DFT results

formula	space group	system	theory	result	experiment
InI	-	(001) film, about 12 Å thick, with Au for the outermost In	GGA-PBEsol	EA 4.41 eV	-
anti-ThCr2Si2-type BiCe2O2	-	-	revPBE+D3(BJ)	calculated band-gap energy 0.00 eV	-
layered hexagonal AlN	P63/mmc	-	PBE0@PBE	calculated minimum vertical band gap 5.414 eV	AlN (F-43m): smallest direct gap 5.93 eV (film, spectroscopic ellipsometry)
WZ InP(10-10) slab	-	3.6 Å film	r²SCAN	valence band maximum below the vacuum level 5.49 eV	InP (phase not stated): ionisation energy 5.69 eV (photothreshold)